First-principles data

formula & space group & system & method & remark & result & observed \\
\hline
InNi$_4$Sc & No. 216 & - & PET-OMat-S (machine-learned potential) & - & cell volume per atom 13.6 Å³/atom & - \\
wurtzite MgTe & P63mc & -3% uniaxial strain along [11-20] & HSE06 & - & a-axis length 4.582 Å; c-axis length 7.490 Å; density 3.787 g/cm³; mean nearest-neighbor separation 2.780 Å; smallest first-neighbour distance of tellurium 2.780 Å; maximum distance from Te to its first-shell neighbors 2.798 Å & unstrained MgTe (wurtzite, P63mc): a = 4.54, c = 7.39 Å (298 K), density 3.85 g/cm³ \\
bcc SF6 & Im-3m & at 4 GPa & PET-OMAD-S+D3(BJ) (machine-learned potential) & - & cell volume per atom 11.9 Å³/atom & SF6 (C2/m) at ambient pressure: volume 12.64 Å³/atom (diffraction) \\
BiLiMgPt & No. 216 & - & PBEsol & - & elastic stiffness c44 38.57 GPa; Poisson's ratio ν$_H$ in the Hill approximation 0.370; polycrystalline longitudinal sound velocity 3.379 km s⁻¹; aggregate shear-wave velocity V$_S$ 1.535 km s⁻¹; θ$_D$^el 196.0 K & - \\
W2Co3Al & P4/mmm & on the lattice of Ti2Co3Al & LDA & - & magnetization M 0.32 μB/atom & - \\
S$_2$Se$_2$SnTi & - & two-dimensional crystal & PET-OMat-S (machine-learned potential) & without LO-TO splitting & highest Γ-point phonon frequency 334 cm-1 & - \\
GdNi$_2$P$_2$ & No. 139 & uniaxial strain ε = -1.6% along [100] & r²SCAN & - & magnetization M 1.40 μB/atom & - \\
Co$_3$Cu$_6$TiZr$_2$ & No. 69 & - & HISS & - & computed electronic band gap 0.00 eV & - \\
H$_4$NiRb$_2$ & No. 139 & - & r²SCAN & - & cell volume per atom 19.8 Å³/atom & - \\
Hf$_3$Se$_8$Ta & No. 166 & - & BEEF-vdW & - & reflectance R at λ = 589 nm 40.70 %; index of refraction at 589 nm 2.781; extinction coefficient κ (λ = 589 nm) 2.113; index of refraction at 193 nm 2.172; extinction coefficient κ (λ = 193 nm) 2.053 & - \\
Al$_2$InPb$_2$PtSr$_3$ & No. 38 & - & PBEsol & - & computed electronic band gap 0.00 eV & - \\
PtSn$_2$Te$_6$ & No. 164 & - & HSE06 & - & computed electronic band gap 0.00 eV & - \\